PET-OMAD-S (machine-learned potential) predicts that HgInGa4Se8 (mercury indium gallium selenide) (space group P-42m) has a bulk modulus B0 of 36 GPa.
DFT-PBEsol gives Pd (space group Fm-3m) (remark: doubtful: the differences between the cells may be largely numerical noise or rounding) a bulk modulus B0 of 205 GPa. Experimentally, Pd (Fm-3m) has a bulk modulus of 187 GPa (fcc, 298 K, annealed).
HSE12+SOC gives CsZn2I5 (cesium zinc iodide) (space group C2) a bulk modulus B0 of 6 GPa.
PET-OMat-S (machine-learned potential) gives intermetallic TaMn2Ga (space group P4/mmm) a bulk modulus B0 of 179 GPa.
MACE-MPA-0 (machine-learned potential) predicts that Sc4Ga2O (space group I4/mmm) has a bulk modulus B0 of 80 GPa.
PET-OMat-S (machine-learned potential) gives Ba2SrPbTe4 (barium strontium lead telluride) (space group P2/m) (on the lattice of Ba2SrCaTe4) a bulk modulus B0 of 33 GPa.
PET-OMat-S (machine-learned potential) predicts that K2CrSe2 (potassium chromium selenide) (space group Ibam) (remark: not the ground state) has a bulk modulus B0 of 22 GPa.
PET-OMAD-S (machine-learned potential) gives intermetallic Ca5PdCu4 (space group P4/mmm) a bulk modulus B0 of 45 GPa.
DFT-r2SCAN predicts that intermetallic TaCo2 (space group I4/mmm) (remark: doubtful: the cell is unstable against strain in DFT) has a bulk modulus B0 of 210 GPa.
DFT-PBEsol gives Ba4BiTe2Br (space group I4/mmm) a bulk modulus B0 of 28 GPa.
MACE-MPA-0 (machine-learned potential) gives Ga2Al2B3Sb7 (space group R3m) a bulk modulus B0 of 64 GPa.
PET-OMAD-S (machine-learned potential) predicts that ordered In2.5Al0.5N2P (space group R3) has a bulk modulus B0 of 100 GPa.
MACE-MPA-0 (machine-learned potential) gives Ba2SrTlO (barium strontium thallium oxide) (space group P4/mmm) a bulk modulus B0 of 35 GPa.
PET-OMat-S (machine-learned potential) gives Mg6O2RuS6 (space group I4/mmm) a bulk modulus B0 of 69 GPa.
DFT-PBEsol gives intermetallic GaFe (space group Pm-3m) a bulk modulus B0 of 199 GPa.
DFT-PBEsol predicts that MgAgHg2Te4 (magnesium silver mercury telluride) (space group Ama2) has a bulk modulus B0 of 42 GPa.
PET-OMAD-S (machine-learned potential) gives GaLi2Se2Te2Tl (space group P1) a bulk modulus B0 of 28 GPa.
rev-vdW-DF2 gives intermetallic Nb2Rh (space group Fmmm) a bulk modulus B0 of 206 GPa.
DFT-PBEsol predicts that intermetallic Mn2FePtNi8 (space group Cm) has a bulk modulus B0 of 214 GPa.
PET-MAD-S 1.6 (machine-learned potential) predicts that wurtzite TeZn has a bulk modulus B0 of 47 GPa. Measurements on TeZn (F-43m) find a bulk modulus of 51 GPa.
PET-MAD-S 1.6 (machine-learned potential) gives ordered In0.4Al0.6As0.8P0.2 (space group I-4m2) a bulk modulus B0 of 65 GPa.
DFT (LDA) predicts that InRhF6 (indium rhodium fluoride) (space group R-3) has a bulk modulus B0 of 70 GPa.
SevenNet-0 (machine-learned potential) predicts that ordered Mg0.125Zn0.875S0.625Se0.375 (space group P3m1) has a bulk modulus B0 of 63 GPa.
DFT-PBEsol gives HfSe2 (hafnium selenide) (space group Pca21) a bulk modulus B0 of 84 GPa.
DFT-PBEsol predicts that CsF6GeNa (space group P312) has a bulk modulus B0 of 23 GPa.
DFT-HSE06 gives ordered GaO3Br0.5Cl0.5 (space group R3m) a bulk modulus B0 of 12 GPa.
EAM (force field) gives intermetallic Fe7Pd (space group Pmmm) a bulk modulus B0 of 174 GPa.
DFT-PBEsol gives intermetallic FeRhPd2 (space group P4/mmm) a bulk modulus B0 of 219 GPa.
MACE-MPA-0 (machine-learned potential) gives V4Fe7RhSi4 (vanadium iron rhodium silicide) (space group P-43m) a bulk modulus B0 of 298 GPa.
DFT-PBEsol predicts that Na2LiGaF6 (space group Fm-3m) has a bulk modulus B0 of 58 GPa.
PET-OMAD-S (machine-learned potential) predicts that AsB2Sb (space group R3m) has a bulk modulus B0 of 114 GPa.
rev-vdW-DF2 predicts that MgSn2Cl6 (magnesium tin chloride) (space group C2/m) has a bulk modulus B0 of 20 GPa.